| compound | space group | case | method | remark | result | measured |
|---|---|---|---|---|---|---|
| MgHf4N5 | #87 | (001) surface, slab: large | RPBE | - | DFT (RPBE) adsorption energy for H* -0.33 eV | - |
| InBF4 | #62 | - | DD-r²SCANH with spin-orbit coupling | - | Eg^dir − Eg (DD-r2SCANH) 0.01 eV | - |
| scheelite-type ThGeO4 | - | - | HSE06, of the electrons alone, at long wavelengths | - | birefringence δ 0.005; refr. index 1.978 | ThGeO4 (I41/amd): refractive index 1.954 (at 589 nm, along c, polarizing microscope) |
| TiFe | #221 | - | DFT (r2SCAN) | - | mean atomic volume 12.7 A^3/atom | volume 13.18 Å³/atom (diffraction) |
| LiCrV4O12 | C2/c | - | r²SCAN+U | - | mean atomic volume 10.8 A^3/atom | - |
| Mg6Ti9N16 | #10 | - | hybrid DFT (HSE06) | - | calculated band-gap energy 1.53 eV | - |
| Gd2WO6 | #19 | - | DFT (r2SCAN) | - | calculated band-gap energy 3.80 eV | - |
| Cd14GeTe16 | #111 | - | r²SCAN+rVV10 | - | crystal density 5.72 g/cm3; energy relative to the most stable decomposition products 7 meV/atom; atomisation energy per atom 2.49 eV/atom | - |
| epsilon-CoSi | - | - | r²SCAN+rVV10 | - | total magnetic moment per atom 0.00 μ_B/atom | - |
| BiSbO4 | #52 | put: donor, on: anion, density: saturated, kelvin: 300, level: hse06-edges | py-sc-fermi, on r²SCAN's energies with HSE06's band edges | - | log₁₀(ne/cm⁻³) at 300 K 8.0; log10 of the dissolved donor concentration in cm⁻³ 16.9; Fermi level position below the conduction band minimum at 300 K 0.70 eV | - |
| Ba6RuO8 | #139 | - | DFT (r2SCAN) | - | B0 93 GPa | - |
| La2Ir3Al9 | #63 | - | DFT (r2SCAN) | - | mean atomic volume 17.4 A^3/atom | - |
| Ca2YCuS4 | Pnma | - | a learned potential, on a structure that the potential relaxed and DFT didn't | - | mean atomic volume of the structure optimised with a machine-learned potential and not with DFT 22.22 A^3/atom; formation energy from a machine-learning potential on its own relaxed structure without DFT relaxation -2.011 eV/atom; machine-learned force field energy above the hull of competing phases (MLFF-optimised geometry, not optimised by DFT) 49 meV/atom | - |
| Hf2N2Po | #115 | - | DFT (r2SCAN) | another defect is cheaper | lowest antisite pair formation energy 8.67 eV | - |
| antiperovskite Ca3SnO | - | - | r²SCAN+rVV10 | - | E_form -1.85 eV/atom | - |
| Ta3Co2Sb2 | #139 | - | DFT (r2SCAN) | - | E_form -0.04 eV/atom | - |